Computed values

In the lab, unstrained BaTiO3 (Pm-3m) shows a band gap of 3.41 eV (thermal gap from high-temperature equilibrium conductivity (above 600 C), conductivity minimum vs PO2). cubic BaTiO3 (Pm-3m) (+2.4% biaxial strain in the (001) plane, other dimensions held) was studied in B3LYP, where its computed Eg equals 3.15 eV.
Measurements on Al0.5In0.5N (alloy, wurtzite, P63mc) find an optical gap of 2.56 eV (film, sputtered on sapphire, degenerate n-type 10^20-10^21 cm-3, Burstein-Moss shifted). Within HSE06@PBE, InAlN2 (P3m1) is found to have a computed Eg of 1.24 eV.
GeSi2O6 (C222) (biaxial ε∥ = +3%, (010) plane) was studied in DFT (r2SCAN), where its computed Eg equals 5.10 eV.
InGa2Sb3 (Cm) (Cm order with 44% unlike pairs) was studied in DFT (PBEsol), where its computed Eg equals 0.00 eV.
Experiment gives CaF2 (Fm-3m) a band gap of 11.8 eV. α-calcium difluoride was studied in GW (G0W0@PBE), where its computed Eg equals 10.97 eV.
Mg2SnGeO6 (R3) (at the lattice parameters of Mg2TiGeO6) was studied in GW (G0W0@PBEsol), where its computed Eg equals 5.45 eV.
Within vdW-DF-cx, WVS2Se2 (P3m1) (biaxial ε∥ = +2%, (0001) plane) is found to have a computed Eg of 0.00 eV.
Within DFT (PBE), NbPtS2Se2 (Imm2) is found to have a computed Eg of 0.00 eV.
When unstrained BN (hexagonal, P63/mmc) is measured, the band gap is 6.4 eV (approximate). BN (boron nitride) (P63/mmc) (biaxial ε∥ = +1%, (0001) plane) was studied in vdW-DF-C09, where its computed Eg equals 3.43 eV.
Within DFT-LDA, B3 titanium(IV) carbide is found to have a computed Eg of 0.33 eV.
InGaSc2N4 (P3m1) was studied in hybrid DFT (HSE06), where its computed Eg equals 2.33 eV.
Ni4GeSi3 (R3) ((11-20)-plane biaxial strain: -1.5%, cell clamped out of plane) was studied in DFT (r2SCAN), where its computed Eg equals 0.00 eV.
Within DFT (PBEsol), Ge3Si3N8 (P-6) is found to have a computed Eg of 3.08 eV.
Within PBE+SOC, B3PSb2 (P3m1) (biaxial ε∥ = +2%, (0001) plane) is found to have a computed Eg of 0.48 eV.
Experiment gives unstrained SnS2 (CdI2 type, P-3m1) a band gap of 2.21 eV (indirect, optical absorption). 1T-stannic sulfide (-1% [1-100] uniaxial strain) was studied in GW (G0W0@PBE), where its computed Eg equals 2.04 eV.
Zr3TiO8 (Pmm2) was studied in DFT (PBEsol), where its computed Eg equals 2.66 eV.
In the lab, CsF (Fm-3m) shows a band gap of 10.0 eV. CsF (caesium fluoride) (P63/mmc) was studied in B3PW91, where its computed Eg equals 7.10 eV.
Within PBE+D3(BJ), Zr3V2S2Se8 (P3m1) is found to have a computed Eg of 0.00 eV.
Within DFT (r2SCAN), Tl4V2O7 (thallium pyrovanadate) (P-3m1) is found to have a computed Eg of 2.66 eV.
Within DFT (PBE), a two-dimensional structure of TiPt2S2Se4 (uniaxial ε = -1% along the shortest lattice translation) is found to have a computed Eg of 0.56 eV.
Measurements on HfTiO4 (orthorhombic, Pbcn) find an optical gap of 3.42 eV (film, as deposited, indirect allowed transition, XPS Hf:Ti 0.48:0.52, optical absorption). HfTiO4 (I-4m2) (+2% uniaxial strain along [001]) was studied in GLLB-SC, where its computed Eg equals 4.54 eV.
HfPtSi (Pnma) (+1.5% [001] uniaxial strain) was studied in optB88-vdW, where its computed Eg equals 0.00 eV.
W2Hf2SeSTe6 (Pm) was studied in rev-vdW-DF2, where its computed Eg equals 0.00 eV.
Within hybrid DFT (HSE06), a two-dimensional structure of BiSbTe3 is found to have a computed Eg of 1.18 eV.
InGaAlN3 (P3m1) was studied in HSE06@PBE, where its computed Eg equals 1.56 eV.
KLiNb2O6 (R32) was studied in HSE06@PBE, where its computed Eg equals 3.72 eV.
Ge2Bi2Te5 (R3m) (biaxial ε∥ = -1%, (0001) plane) was studied in rev-vdW-DF2 (remark: doubtful: the gap is so narrow that the bands may be crossed or inverted), where its computed Eg equals 0.13 eV.
HgBe4Te5 (I-4) was studied in HSE06@PBE, where its computed Eg equals 2.54 eV.
PbCdSSe (R3m) (biaxial ε∥ = +1.5%, (0001) plane) was studied in rev-vdW-DF2, where its computed Eg equals 0.79 eV.
ZnSnN2 (zinc tin nitride) (Pmc21) was studied in HSE03, where its computed Eg equals 1.10 eV.
Within PBE0@PBE, Rb2SrPbBr6 (P21/c) (-1.2% [100] uniaxial strain) is found to have a computed Eg of 4.04 eV.
TaNbC (P3m1) (P3m1 order with 33% unlike pairs) was studied in DFT (PBE), where its computed Eg equals 0.00 eV.